{"formula": "Nb2VW", "sg": "P4/mmm", "xc": "HSE12s", "lowest zone-center optical phonon frequency (negative if imaginary) [cm⁻¹]": 94.80}
{"formula": "tetragonal Cu2SiSe4", "sg": "I-42m, #121", "case": "(110) in-plane biaxial strain of +2.4%", "xc": "r2SCAN", "ε_⊥ (normal to the (110) plane) [%]": -2.576}
{"formula": "hexagonal Mg4IrPtAl2", "sg": "P-6m2, #187", "case": "(0001) in-plane biaxial strain of +2%", "xc": "r2SCAN+rVV10", "density of electronic states g(E) within roughly 0.2 eV on either side of the Fermi level [states/eV per atom]": 0.487}
{"formula": "rhombohedral Cu2NiMoO6", "sg": "R3, #146", "case": "keeping the Mn2NiMoO6 lattice", "xc": "EV93", "net spin moment [μB/atom]": 0.24}
{"formula": "monoclinic ZnMg4Se2Te3", "sg": "C2/m, #12", "xc": "r2SCAN", "computed bandgap energy [eV]": 1.03}
{"formula": "hexagonal Ni7Ge3Si", "sg": "P-6m2, #187", "xc": "SevenNet-l3i5 (machine-learned potential)", "cell volume per atom [Å³ per atom]": 12.2}
{"formula": "tetragonal Cu2ZnPbS4", "sg": "P-42m, #111", "xc": "r2SCAN", "density of electronic states g(E) within roughly 0.2 eV on either side of the Fermi level [states/eV per atom]": 0.237}
{"formula": "Ag2HgSnS2Se2", "sg": "Fmm2", "xc": "HSE06", "remark": "doubtful", "extinction coefficient at 589 nm": 0.587}
{"formula": "tetragonal elemental iodine", "sg": "I4/mmm, #139", "xc": "vdW-DF2", "cell volume per atom [Å³ per atom]": 45.0, "experiment": "I (Cmce): volume = 42.63 Å³/atom (diffraction)"}
{"formula": "tetragonal SnAu2GeP4", "sg": "I-42m, #121", "xc": "r2SCAN", "enthalpy of formation [eV/atom]": -0.01}
{"formula": "tetragonal LiCd2InSe4", "sg": "I-42m, #121", "xc": "MS0", "enthalpy of formation [eV/atom]": -0.79}
{"formula": "tetragonal Cu2CdO4", "sg": "I4_1/a, #88", "xc": "r2SCAN", "enthalpy of formation [eV/atom]": -0.88}
{"formula": "monoclinic Mn3Co2Pt3Ni4", "sg": "P2/m, #10", "xc": "PET-OMat-S (machine-learned potential)", "cell volume per atom [Å³ per atom]": 12.7}
{"formula": "triclinic C7H5NO5", "sg": "P-1, #2", "case": "(100) in-plane biaxial strain of +1.6%", "xc": "r2SCAN+rVV10", "cell volume per atom [Å³ per atom]": 9.5, "experiment": "unstrained C7H5NO5 (P-1): volume = 10.21 Å³/atom (298 K, diffraction)"}
{"formula": "Ga3Al2P3As2", "sg": "R3m", "xc": "HSE06", "computed smallest valence-to-conduction band gap at the same k-point [eV]": 2.156}
{"formula": "tetragonal Ti2Co4CuRh", "sg": "P4/mmm, #123", "case": "at a pressure of 7.5 GPa", "xc": "r2SCAN", "remark": "doubtful", "computed bandgap energy [eV]": 0.00}